DFT results

According to r2SCAN, Co replacing Fe (Co_Fe) (12-fold site) in Fe5Al8 in I-43m (1 out of 10) has a density of states within about 0.4 eV of the Fermi level of 0.402 states/eV per atom, a spin polarisation near the Fermi level of -37.56 %, a net spin moment of the cell of 15.78 μB and a largest spin moment on one atom of 2.232 μB.
At the PBEsol level, Zr4CoAg3 in P4/mmm shows a net moment of 0.1 μB/atom.
According to HSE06, Rh substituting for Sr (4-fold site) in SrHfO3 in Cmcm (1 in 8) has a lattice constant a of 8.104 Å, a lattice constant b of 8.137 Å, a lattice constant c of 8.171 Å, a mean distance from the doped site to its 4 nearest neighbours of 2.276 Å and a change in volume per atom of -1.532 %.
According to PBEsol, Sb replacing Ca (Sb_Ca) in Ca2Ta2O7 in Fd-3m (1 out of 8) has a calculated widest gap near the Fermi level of 1.943 eV and a calculated gap between filled and empty levels of 0.000 eV.
According to r2SCAN, YRh2Bi2 in Pmmn has an energy of formation of -0.5 eV/atom.
At the HISS level, Ga7P2As2Sb3 in Cm shows a calculated widest gap near the Fermi level of 0.434 eV and a calculated gap between filled and empty levels of 0.434 eV.
According to LDA, a neutral La vacancy defect (Vac_La) in CaMg2LaAg4 in R-3m (32-atom simulation cell, with respect to the elemental phases) (remark: doubtful: it includes the strain energy of another functional's geometry) has a defect formation energy of 2.2 eV.
At the PBEsol level, the (110) surface of L10 FeNi in P4/mmm (10.5 Å film) shows a net moment of 1.7 μB/atom.
According to HSE06, a neutral Sr vacancy (5-fold site) in Sr2ScO3F in P4/nmm (28-atom cell) (remark: doubtful: the run may have ended in a false, metastable or unconverged electronic or spin state) has a calculated widest gap near the Fermi level of 4.198 eV, a calculated gap between filled and empty levels of 0.000 eV and a largest spin moment on one atom of 0.340 μB. Experimentally, undoped Sr2ScO3F (K2MgF4-type layered perovskite, I4/mmm) has a band gap of 5.38 eV (powder, diffuse reflectance spectroscopy).
According to HISS, a La2OSe2(110) slab in Cmc21 (d_slab = 16.1 Å) (remark: doubtful: it includes the strain energy of another functional's geometry) has a surface energy of 0.9 J/m2.
According to HSE06, Y2Zn4GaAl3 in P-4m2 has a density of states within about 0.4 eV of the Fermi level of 0.203 states/eV per atom.
According to HSE06, the (111) surface of Ir3Rh in Pm-3m (13.2 Å film) has a work function of 5.4 eV.
At the r2SCAN level, a neutral S-on-Se antisite defect (S_Se) (next to 1 Hg and 3 Zn) in HgZn3SSe3 in P1 (32-atom simulation cell, with respect to the elemental phases) shows a defect formation energy of -0.1 eV.
According to r2SCAN, a PdNiCu(110) slab in I4mm (d_slab = 3.7 Å) has a mean distance to the nearest neighbour of 2.418 Å, a distance between the film's outermost nuclei of 2.012 Å and a shortest distance between two atoms of 2.381 Å.
At the r2SCAN level, MnCu2In in Fm-3m shows a lattice constant a of 6.168 Å. In the lab, MnCu2In (Fm-3m) shows a = 6.187 Å (diffraction).
According to r2SCAN, a neutral Se vacancy defect (Vac_Se) in a sheet of HgSe (cell size N_atoms = 32) (remark: doubtful) has an electron affinity of 4.2 eV.
According to PBEsol, the (11-20) surface of LiLuTe2 in P-3m1 (6.3 Å film) has a surface energy of 0.8 J/m2.
According to r2SCAN, NbVNi6 in P-6m2 has a volume of 11 Å³/atom.
According to HISS, Mg substituting for In in LaNi2In in Pmma (1 in 8) has a density of states within about 0.4 eV of the Fermi level of 0.382 states/eV per atom.
According to MVS, Ca2V2O7 in C2/m (remark: doubtful) has a hole mass (harmonic mean over directions) of 3.190 m_e.
At the TPSS level, a neutral P vacancy defect (Vac_P) (next to 3 Al and 1 In) in In3AlN2P2 in P3m1 (cell size N_atoms = 32) shows a density of states within about 0.4 eV of the Fermi level of 0.140 states/eV per atom.
At the r2SCAN level, a La3Cu4P4O2(101) slab in I4/mmm (d_slab = 11.8 Å) shows a work function of 4.2 eV.
According to r2SCAN, K replacing Sr (K_Sr) (3-fold site) in Sr2Ag in C2/m (1 out of 24) has a density of states within about 0.4 eV of the Fermi level of 0.772 states/eV per atom.
At the HSE06 level, B replacing Al (B_Al) in In3Ga3Al2N8 in C222 (1 out of 4) shows a calculated widest gap near the Fermi level of 2.136 eV and a calculated gap between filled and empty levels of 2.136 eV.
At the HSE06 level, a SrO2(100) slab in Cmcm (d_slab = 5.2 Å) shows an electron affinity of 1.1 eV.
According to vdW-DF, a two-dimensional (2D) nanosheet of Hf3S2Se2Te2 in C2 (1-layer) has an ionization energy of 5.4 eV.
At the HSE06 level, the neutral O interstitial (O_i) in TaNb3Co6Cu2 in Cm (cell size N_atoms = 36) shows a density of states within about 0.4 eV of the Fermi level of 0.590 states/eV per atom.
At the PET-MAD-S 1.6 (machine-learned potential) level, In2Al3P4Sb in R3m (remark: without LO-TO splitting) shows a top optical phonon of 441 cm-1.
According to HSE06, Li2TiN2 in P-3m1 has a calculated widest gap near the Fermi level of 1.900 eV and a calculated gap between filled and empty levels of 1.900 eV.
At the HISS level, Ag7CuAu in Cm shows a volume of 17 Å³/atom.
According to SevenNet-l3i5 (machine-learned potential), a BaIrRhSi2(100) slab in I-4m2 (d_slab = 8.2 Å) has a surface energy of 1.0 J/m2.
At the vdW-DF2 level, a neutral Zr vacancy defect (Vac_Zr) in Cs2ZrO3 in Cmcm (36-atom simulation cell, with respect to the elemental phases) (remark: doubtful: it includes the strain energy of another functional's geometry) shows a defect formation energy of 15.0 eV.